First-principles data

TiTaCN [No. 12] / r2SCAN (remark: doubtful) / ΔEf -1.26 eV per atom
Sc2CuAl3 [P3m1] / HSE06 (remark: doubtful: it includes the strain energy of another functional's geometry) / ΔEf -0.47 eV per atom
rock-salt gallium telluride [No. 225] / PBEsol / ΔEf -0.23 eV per atom; vs experiment: GaTe (C2/m): formation enthalpy -78.8 kJ/mol (298 K, calorimetry)
GdLuTi4Ir4 [P4/mmm], 1 + 1 superlattice / HSE06 (remark: doubtful: it includes the strain energy of another functional's geometry) / ΔEf -0.92 eV per atom
BiInAsP [No. 160], superlattice with 2/2 periodicity / r2SCAN (remark: doubtful: it includes the strain energy of another functional's geometry) / ΔEf 0.08 eV per atom
MgSiN₂ (magnesium silicon nitride) [No. 8] / WC (remark: doubtful: it includes the strain energy of another functional's geometry) / ΔEf -1.28 eV per atom
Cs₂AuCuTeSe [No. 8], superlattice with 1/1 periodicity / r2SCAN+D4 / ΔEf -0.78 eV per atom
magnesium yttrium germanide (Mg₂YGe₂) [No. 139] / PET-OMat-S (machine-learned potential) / ΔEf -0.45 eV per atom
BaSrPb₄ intermetallic [No. 11], superlattice with 2/2 periodicity / HSE06 / ΔEf -0.50 eV per atom
manganese aluminum gallium germanide (Mn₂Al₄GaGe) [No. 187], superlattice with 1/1 periodicity / PET-OMat-S (machine-learned potential) / ΔEf -0.14 eV per atom
MgCu₂SnSe₂S₂ [No. 3], superlattice with 1/1 periodicity / LDA / ΔEf -0.60 eV per atom
iron cobalt ruthenium germanide (FeCoRuGe) [No. 156], superlattice with 3/3 periodicity / r2SCAN / ΔEf -0.21 eV per atom
WMoRuRh intermetallic [No. 123], superlattice with 4/4 periodicity / PET-OMat-S (machine-learned potential) / ΔEf -0.05 eV per atom
3R-TaS2 [R3m] / RPA@r2SCAN / ΔEf -1.25 eV per atom; vs experiment: TaS2 (hexagonal): formation enthalpy -354 kJ/mol (298 K)
Cs₂Pb₂AsP [No. 160], superlattice with 1/1 periodicity / r2SCAN / ΔEf -0.43 eV per atom
PdGa intermetallic [No. 221] / r2SCAN / ΔEf -0.57 eV per atom; vs experiment: PdGa (P213): formation enthalpy -143 kJ/mol (give or take 0.024, by high-temperature direct synthesis calorimetry)
titanium thallium indium nitride (Ti₆TlInN₂) [No. 123], superlattice with 1/1 periodicity / PBEsol / ΔEf -0.95 eV per atom
NbRu₂Zn intermetallic [No. 123] / PBEsol / ΔEf -0.24 eV per atom
Cd2ScN [R-3m] / r2SCAN+D3(BJ) / ΔEf 0.29 eV per atom
barium copper germanide (BaCuGe₂) [No. 63] / r2SCAN / ΔEf -0.42 eV per atom
LaNbVSi₂C [No. 123], superlattice with 2/2 periodicity / OFR2 (remark: doubtful: it includes the strain energy of another functional's geometry) / ΔEf -0.65 eV per atom
InSnCu₂ intermetallic [No. 187], superlattice with 3/3 periodicity / HSE06 / ΔEf 0.00 eV per atom
hexagonal divanadium nitride / HSE06 / ΔEf -1.09 eV per atom; vs experiment: formation enthalpy -264.5 kJ/mol (298 K)
Pt₁₀InPb intermetallic [No. 47] / MACE-MPA-0 (machine-learned potential) / ΔEf -0.13 eV per atom